Simulation summary

β-K2SO4-type Ba2SiO4, free carriers (electrons) by r2SCAN + spin-orbit coupling -> highest power factor over relaxation time (300 K) 5.2 ×10¹⁰ W/(m K² s), highest power factor over relaxation time (600 K) 20 ×10¹⁰ W/(m K² s), highest power factor over relaxation time (900 K) 36 ×10¹⁰ W/(m K² s)
ZnGeSe2 (P3m1, #156), 300 K by r2SCAN+rVV10 -> cubic forces at classical thermal displacements percent of harmonic 21, four phonon percent of heat carrying phonons scattering 7, tunnelling percent of conductivity 3
orthorhombic AgGaS2 by DFT (r2SCAN) (remark: without LO-TO splitting) -> highest zone-center phonon 373 cm-1 [experiment: AgGaS2 (I-42d): highest zone-centre phonon 368 cm⁻¹ (a transverse E mode)]
TiCuSi (Pnma) by DFT (r2SCAN) -> rms displacement along one axis at 0 K (Ti) 0.041 Å, rms displacement along one axis at 0 K (Cu) 0.041 Å, rms displacement along one axis at 0 K (Si) 0.046 Å
LiSbO3 (Pnna, #52), 300 K by DFT (r2SCAN) -> lattice thermal conductivity within one 100 nm grain (a) 3.9 W/(m K), lattice thermal conductivity within one 100 nm grain (b) 3.1 W/(m K), lattice thermal conductivity within one 100 nm grain (c) 4.0 W/(m K)
Li6TeO6 (R-3, #148), free carriers (electrons) by r2SCAN + spin-orbit coupling -> Seebeck coefficient at 300 K (doping 1e+18 per cm³) -428 μV/K, Seebeck coefficient at 300 K (doping 1e+19 per cm³) -235 μV/K, Seebeck coefficient at 300 K (doping 1e+20 per cm³) -81 μV/K
MnHf(AsO4)2 (I-4m2), at 600 K by r2SCAN+U -> lattice thermal conductivity within one 100 nm grain (a) 2.8 W/(m K), lattice thermal conductivity within one 100 nm grain (b) 2.8 W/(m K), lattice thermal conductivity within one 100 nm grain (c) 3.4 W/(m K)
Ho2SiO5 (P21/c, #14) by DFT (r2SCAN) -> isochoric specific heat at 298 K 0.329 J/(g K)
Ba2MgZrSe5 (barium magnesium zirconium selenide) (Cmc21, #36), 300 K by r2SCAN+rVV10 -> lattice thermal conductivity within one 100 nm grain (a) 1.4 W/(m K), lattice thermal conductivity within one 100 nm grain (b) 0.59 W/(m K), lattice thermal conductivity within one 100 nm grain (c) 0.54 W/(m K)
Sr3TeSe2 (P-3m1, #164), free carriers (electrons) by r2SCAN + spin-orbit coupling -> Seebeck coefficient at 900 K (doping 1e+18 per cm³) -632 μV/K, Seebeck coefficient at 900 K (doping 1e+19 per cm³) -434 μV/K, Seebeck coefficient at 900 K (doping 1e+20 per cm³) -241 μV/K, Seebeck coefficient at 900 K (doping 1e+21 per cm³) -82 μV/K
Ba3MnSb2O6 (P-3m1) by r2SCAN+U -> nearest neighbours (Sb–O) 2.02 Å, nearest neighbours (Mn–O) 2.18 Å, nearest neighbours (Ba–O) 2.81 Å
CdZnSeS (P3m1, #156) by DFT (r2SCAN) -> rms displacement along one axis at 298 K (Cd) 0.127 Å, rms displacement along one axis at 298 K (Zn) 0.118 Å, rms displacement along one axis at 298 K (Se) 0.103 Å, rms displacement along one axis at 298 K (S) 0.111 Å
Ag2MgSiS4 (I-4, #82), valence-band holes by HSE06 + spin-orbit coupling -> Seebeck coefficient at 900 K (doping 1e+18 per cm³) 787 μV/K, Seebeck coefficient at 900 K (doping 1e+19 per cm³) 589 μV/K, Seebeck coefficient at 900 K (doping 1e+20 per cm³) 391 μV/K, Seebeck coefficient at 900 K (doping 1e+21 per cm³) 197 μV/K
Na2PdF4 (sodium palladium fluoride) (P21/c, #14), free carriers (electrons) by r2SCAN + spin-orbit coupling (remark: The undoped crystal's own electrons and holes change the coefficient by 10 μV/K or more up to 10¹⁸ per cm³ at 900 K, and the second set's often at heavier doping and lower temperature too. Those values hang on the gap, and on giving electrons and holes the same relaxation time. r2SCAN usually makes a gap too narrow. HSE06 gives these bands a gap of 3.61 eV; The electrons are so heavy that they may hop rather than move in bands, which the calculation assumes) -> highest power factor over relaxation time (300 K) 11 ×10¹⁰ W/(m K² s), highest power factor over relaxation time (600 K) 8.2 ×10¹⁰ W/(m K² s), highest power factor over relaxation time (900 K) 6.1 ×10¹⁰ W/(m K² s)
orthorhombic Li2NiO2, free carriers (electrons) by r2SCAN+U + spin-orbit coupling -> Seebeck coefficient at 600 K (doping 1e+18 per cm³) -739 μV/K, Seebeck coefficient at 600 K (doping 1e+19 per cm³) -541 μV/K, Seebeck coefficient at 600 K (doping 1e+20 per cm³) -345 μV/K, Seebeck coefficient at 600 K (doping 1e+21 per cm³) -164 μV/K
AgAlSeS (I212121, #24) by DFT (r2SCAN) -> highest phonon frequency 468 cm-1, highest longitudinal phonon frequency at gamma 468 cm-1, mean phonon frequency 199 cm-1, Debye temperature of the mean phonon frequency 382 K, widest phonon gap 60 cm-1, zero point energy 37.0 meV/atom
TlSmS2 (thallium samarium sulfide) (R-3m, #166), valence-band holes by r2SCAN + spin-orbit coupling -> Seebeck coefficient at 900 K (doping 1e+18 per cm³) 520 μV/K, Seebeck coefficient at 900 K (doping 1e+19 per cm³) 324 μV/K, Seebeck coefficient at 900 K (doping 1e+20 per cm³) 150 μV/K
Na2Sb2(C2O4)F6 (C2/c), holes by HSE06 + spin-orbit coupling -> Seebeck coefficient at 900 K (doping 1e+18 per cm³) 775 μV/K, Seebeck coefficient at 900 K (doping 1e+19 per cm³) 577 μV/K, Seebeck coefficient at 900 K (doping 1e+20 per cm³) 379 μV/K, Seebeck coefficient at 900 K (doping 1e+21 per cm³) 183 μV/K
PtGeO4 (C2/m) by r2SCAN+rVV10 -> mean on site force constant (Pt) 775 N/m, mean on site force constant (Ge) 377 N/m, mean on site force constant (O) 277 N/m
ZrP2O7 (Pnnm, #58) by DFT (r2SCAN) -> formation energy -2.8 eV/atom
Sb2Se2S (R3m, #160), valence-band holes by HSE06 + spin-orbit coupling -> Seebeck coefficient at 900 K (doping 1e+18 per cm³) 101 μV/K, Seebeck coefficient at 900 K (doping 1e+19 per cm³) 450 μV/K, Seebeck coefficient at 900 K (doping 1e+20 per cm³) 304 μV/K, Seebeck coefficient at 900 K (doping 1e+21 per cm³) 131 μV/K
δ-Ni2Al3 (P-3m1) by DFT (r2SCAN) -> rms displacement along one axis at 0 K (Ni) 0.039 Å, rms displacement along one axis at 0 K (Al) 0.050 Å
CoSn2O5 (cobalt tin oxide) (Cmcm, #63) by r2SCAN+U -> rms displacement at 298 K (Co, a) 0.086 Å, rms displacement at 298 K (Co, b) 0.069 Å, rms displacement at 298 K (Co, c) 0.062 Å, rms displacement at 298 K (Sn, a) 0.060 Å, rms displacement at 298 K (Sn, b) 0.061 Å, rms displacement at 298 K (Sn, c) 0.060 Å
Cu4HfS4 (copper hafnium sulfide) (I-42m, #121) by DFT (r2SCAN) -> vibrational free energy (50 K) 33 meV/atom, vibrational free energy (100 K) 29 meV/atom, vibrational free energy (200 K) 9 meV/atom, vibrational free energy (298 K) -22 meV/atom, vibrational free energy (600 K) -157 meV/atom, vibrational free energy (1000 K) -396 meV/atom
Ba4MgGe2N6 (Fddd, #70) by DFT (r2SCAN) -> strongest infrared line 386 cm-1, strongest infrared line's intensity 2689 km/mol, total infrared intensity 13038 km/mol, highest polar longitudinal frequency 754 cm-1
KNaZnP2O7 (P21/c, #14) by DFT (r2SCAN) -> rms displacement along one axis at 0 K (K) 0.070 Å, rms displacement along one axis at 0 K (Na) 0.064 Å, rms displacement along one axis at 0 K (Zn) 0.045 Å, rms displacement along one axis at 0 K (P) 0.045 Å, rms displacement along one axis at 0 K (O) 0.064 Å
PbRe2O8 (lead rhenium oxide) (P31m, #157) by DFT (r2SCAN) -> largest shear thickness coupling k2 15.4 %, largest clamped film e31f 0.62 C/m², largest harvesting figure 2.7 GPa
RbB5O6(OH)4·2H2O (Aea2) by r2SCAN and r2SCAN+rVV10 -> electronic permittivity 2.14, ionic permittivity 2.00, refractive index 1.46, birefringence 0.058, reflectance below the gap 0.036, electronic polarisability 18.3 Å³ per formula unit
4H-SnS2 (P63mc, #186), 300 K by r2SCAN+rVV10 -> frequency below which heat is carried in 100 nm grains (50%) 77 cm-1, frequency below which heat is carried in 100 nm grains (90%) 154 cm-1
BaAg2SiSe4 (I-42m), holes by HSE06 + spin-orbit coupling -> Seebeck coefficient at 600 K (doping 1e+18 per cm³) 474 μV/K, Seebeck coefficient at 600 K (doping 1e+19 per cm³) 279 μV/K, Seebeck coefficient at 600 K (doping 1e+20 per cm³) 112 μV/K
La3CuSnSe7 (P63), at 300 K by r2SCAN+rVV10 -> lattice thermal conductivity within one 100 nm grain (a) 0.83 W/(m K), lattice thermal conductivity within one 100 nm grain (b) 0.83 W/(m K), lattice thermal conductivity within one 100 nm grain (c) 0.99 W/(m K)
grumiplucite (Bi2HgS4) by r2SCAN+rVV10 and r2SCAN -> strongest infrared line 98 cm-1, strongest infrared line's intensity 1769 km/mol, total infrared intensity 4137 km/mol, highest polar longitudinal frequency 353 cm-1